DFT results

Q: What does PBE give for a (110)-oriented film of InAgYNa (thickness: approx. 8 Å)?
A: The work function Φ is 3.4 eV.

Q: What does PBE give for ordered Si0.5Ge0.5 in Fmmm (remark: doubtful)?
A: The density of electronic states g(E) within roughly 0.4 eV on either side of the Fermi level is 0.350 states/eV per atom.

Task: estimate the MACE-MPA-0 (machine-learned potential) result for InLiS2 in R3m.
Answer: VRH shear modulus G 9.64 GPa, VRH-averaged elastic modulus E 27.06 GPa, second-order elastic constant C11 81.97 GPa, second-order elastic constant C12 51.82 GPa, second-order elastic constant C13 16.86 GPa and second-order elastic constant C33 86.99 GPa

Task: estimate the LDA result for Co in Fm-3m.
Answer: density of electronic states g(E) within roughly 0.2 eV on either side of the Fermi level 1.227 states/eV per atom, average Fermi velocity 3.546 10⁵ m/s, spin polarization near the Fermi level -64.74 % and max. atomic spin moment ms 1.574 μB
As measured, Co (cubic close-packed (fcc), nanocrystalline, Fm-3m) has an ordered moment of 1.8 μB (film, 21.6 nm, for Co, 300 K, SQUID magnetometry).

Task: estimate the PBEsol result for MoTaC2 in P-6m2.
Answer: density of electronic states g(E) within roughly 0.4 eV on either side of the Fermi level 0.506 states/eV per atom

Task: estimate the PBE result for C substituting for N (site 2 of 2) in beta-Si3N4 in P63/m (1 in 16).
Answer: total spin magnetic moment of the cell 0.999 μB and max. atomic spin moment ms 0.359 μB

Q: What does PBE give for GaPd5As in P4/mmm?
A: The density of electronic states g(E) within roughly 0.4 eV on either side of the Fermi level is 0.187 states/eV per atom.

Q: What does PBE0 give for Sb substituting for Sn in Cs2SnBrI5 in I4mm (1 in 4)?
A: The calculated largest energy gap near the Fermi level is 1.544 eV, the calculated energy gap between occupied and unoccupied states is 0.385 eV and the max. atomic spin moment ms is 0.094 μB.
In experiments on Cs2SnBrI5 (alloy, Fm-3m), the optical gap is 1.38 eV (film, UV-vis-NIR absorption edge).

Task: estimate the PBE result for ordered Ga0.5Al0.5Sb in Cm.
Answer: density of electronic states g(E) within roughly 0.2 eV on either side of the Fermi level 0.418 states/eV per atom

Q: What does HSEsol give for thortveitite-type Sc2Si2O7?
A: The calculated band gap is 6.4 eV.

Task: estimate the PBE result for IrSbTe in Pca21.
Answer: calculated min. direct gap 0.858 eV

Q: What does PBE+D3(BJ) give for ordered WS1.5Se0.5 in P2/m?
A: The average spacing between neighboring layers is 6.160 Å.

Task: estimate the HSE03 result for a (110) film of ZnCdO2 (about 9 Å thick ({100} on the underlying cubic axes), with Mn for the outermost Cd).
Answer: calculated band gap 0.0 eV

Q: What does PBE give for the MnP-type WP(0 0 1) surface (d_slab = 12.5 Å)?
A: The density of electronic states g(E) within roughly 0.2 eV on either side of the Fermi level is 0.537 states/eV per atom.

Q: What does PBEsol give for the Ga3InAsPSb2(0 1 0) surface in Cm (d_slab = 8.4 Å)?
A: The average nearest-neighbor distance is 2.467 Å, the separation of the film's two opposite outermost atomic planes is 7.214 Å and the minimum nearest-neighbour distance is 2.338 Å.

Task: estimate the LDA result for MoSi2-type Au2Al in I4/mmm.
Answer: density of electronic states g(E) within roughly 0.2 eV on either side of the Fermi level 0.237 states/eV per atom and average Fermi velocity 11.54 10⁵ m/s

Task: estimate the Tersoff (force field) result for α-quartz SiO2 in P3121.
Answer: mean atomic volume 14 Å³/atom
In experiments on it, the volume is 12.58 Å³/atom (298 K, diffraction).

Task: estimate the LDA result for a Co-on-Cu substitution (site 2 of 2) in VCu2KSe4 in Ama2 (x_Co = 25%).
Answer: total spin magnetic moment of the cell 2 μB and max. atomic spin moment ms 1.545 μB

Task: estimate the rVV10 result for VNb in Cmmm.
Answer: density of electronic states g(E) within roughly 0.2 eV on either side of the Fermi level 1.644 states/eV per atom and average Fermi velocity 3.914 10⁵ m/s

Task: estimate the PBE result for the ordered Mg0.5Zn0.5O(11-20) surface in R-3m (d_slab = 9.1 Å).
Answer: ionization potential 4.9 eV

Q: What does PBEsol give for CrAuS2 in R-3m?
A: The a is 3.451 Å and the lattice parameter c is 21.25 Å.
Measurements on it find a = 3.502, c = 21.531 Å (powder X-ray diffraction).

Q: What does PBE give for the α-Cr(1 1 0) surface (d_slab = 10.1 Å) (remark: doubtful)?
A: The average nearest-neighbor distance is 2.407 Å, the separation of the film's two opposite outermost atomic planes is 7.899 Å and the minimum nearest-neighbour distance is 2.393 Å.

Q: What does PET-OMat-S (machine-learned potential) give for Al4GaAs3Sb2 in R3m?
A: The second-order elastic constant C44 is 28.97 GPa, the Poisson's ratio (Voigt–Reuss–Hill average) is 0.259, the Vickers hardness (empirical model) is 4.862 GPa, the aggregate compressional wave velocity VP is 4.921 km/s, the transverse sound velocity vt of the polycrystalline aggregate is 2.807 km/s and the Debye characteristic temperature from elastic data is 312.5 K.

Task: estimate the AM05 result for the zinc-blende BP(1 1 0) surface in F-43m (d_slab = 16.0 Å).
Answer: E_vac − E_CBM 5.1 eV